Computed values

[DFT (PBEsol)] rutile germania in P42/mnm, No. 136, uniaxially strained by -1% along [100]: minimum optical phonon frequency ω_min at the Γ point (imaginary modes negative) = 151.3 cm-1, average ε∞ = 4.401, long-wavelength index of refraction (isotropic average) = 2.098 [lab value: unstrained GeO2 (P42/mnm): electronic permittivity = 4.1 (in the basal plane); unstrained GeO2 (tetragonal, rutile, P42/mnm): refractive index = 2.05]
[non-SCC DFTB (tight binding)] alpha-quartz SiO2 in P3221, at 10 GPa: atomic volume = 10.2 Å3/atom [lab value: SiO2 (P3221) at ambient pressure: volume = 12.58 Å³/atom (298 K, diffraction)]
[DFT (PBE)] RuCoAs in P4/nmm: electronic DOS in a window of about ±0.2 eV centered on the Fermi energy = 0.872 states/eV per atom, spin polarization near the Fermi level = -24.07 %, largest on-site spin moment = 0.934 Bohr magnetons
[DFT (PBEsol)] Fe2P-type barium chloride: atomic volume = 28.1 Å3/atom [lab value: BaCl2 (Fm-3m): volume = 32.95 Å³/atom (diffraction)]
[r²SCAN+SOC] Au3Cu3Sn2 in P-6m2, No. 187, under biaxial strain of +2% in the (0001) plane: electronic DOS in a window of about ±0.2 eV centered on the Fermi energy = 0.270 states/eV per atom
[PBE+D3(BJ)] AuBiLi2 in F-43m, No. 216: minimum optical phonon frequency ω_min at the Γ point (imaginary modes negative) = 87.23 cm-1
[DFT (LDA)] AlIn3N4 in Pmm2, No. 25: formation energy per atom = -0.13 eV per atom
[DFT (PBE)] MgMnSn2Tm in P4/nmm, No. 129: atomic volume = 24.2 Å3/atom
[DFT (PBE)] CdMnS2 in Cm, No. 8, uniaxially strained by +1.2% along [100]: a = 7.052 Å, b-axis length = 4.053 Å, cell length c = 7.048 Å, calculated density = 4.059 g/cm3, mean nearest-neighbor separation = 2.440 Å, shortest Cd–X distance (X in the first shell) = 2.540 Å
[PET-MAD-S 1.6 (machine-learned potential)] wurtzite magnesium telluride in P63mc, No. 186, under biaxial strain of -1.5% in the (10-10) plane: atomic volume = 33.3 Å3/atom [lab value: unstrained MgTe (P63mc): volume = 32.42 Å³/atom (diffraction)]
[DFT (r2SCAN)] MnPt2Co in P3m1 (remark: not the ground state; doubtful: it includes the strain energy of another functional's geometry): formation energy per atom = -0.15 eV per atom
[MACE-MPA-0 (machine-learned potential)] NbO6Sr2Zr in P4/mmm, No. 123: minimum optical phonon frequency ω_min at the Γ point (imaginary modes negative) = -80.52 cm-1
[DFT (PBEsol)] CdGaInO4 in R3m, No. 160: atomic volume = 12.8 Å3/atom
[PBE+D3(BJ)] GeO8Sn3 in Immm, No. 71, uniaxially strained by +1.5% along [010]: calculated min. direct gap = 0.584 eV
[r²SCAN+rVV10] WRuSi in F-43m: calculated electronic band gap = 0.00 eV
[DFT (PBEsol)] AsGaInSb in Pmm2, No. 25, uniaxially strained by +2.4% along [100]: atomic volume = 28.7 Å3/atom
[DFT (r2SCAN)] Au2Cd3Ni3 in Pmmm, No. 47, under biaxial strain of +0.8% in the (001) plane (remark: doubtful): electronic DOS in a window of about ±0.2 eV centered on the Fermi energy = 0.368 states/eV per atom
[MACE-MPA-0 (machine-learned potential)] Fe3MnNiPt3 in P2/m, No. 10 (remark: without LO-TO splitting): highest phonon wavenumber at q = 0 (without LO–TO splitting) = 258 cm-1
[DFT (PBE)] L10 GaTi in P4/mmm, No. 123 (remark: without LO-TO splitting): highest phonon wavenumber at q = 0 (without LO–TO splitting) = 258 cm-1
[DFT (PBEsol)] In2AlP3 in I-4m2: θD from the mean sound velocity = 342.5 K
[PBE+D3(BJ)] Ga2S2Se in P-3m1, No. 164, under an applied pressure of 1 GPa: atomic volume = 22.1 Å3/atom
[SevenNet-l3i5 (machine-learned potential)] CoIrCuAl in I-4m2 (remark: without LO-TO splitting): highest phonon wavenumber at q = 0 (without LO–TO splitting) = 288 cm-1
[MACE-MPA-0 (machine-learned potential)] As4Ca3Zn4 in Immm, No. 71: formation energy per atom = -0.60 eV per atom
[rVV10] S8Sn3Zr in P-3m1, No. 164: second-order elastic constant C13 = 14.84 GPa, second-order elastic constant C33 = 35.08 GPa, second-order elastic constant C44 = 9.75 GPa, Poisson's ratio (Hill) = 0.256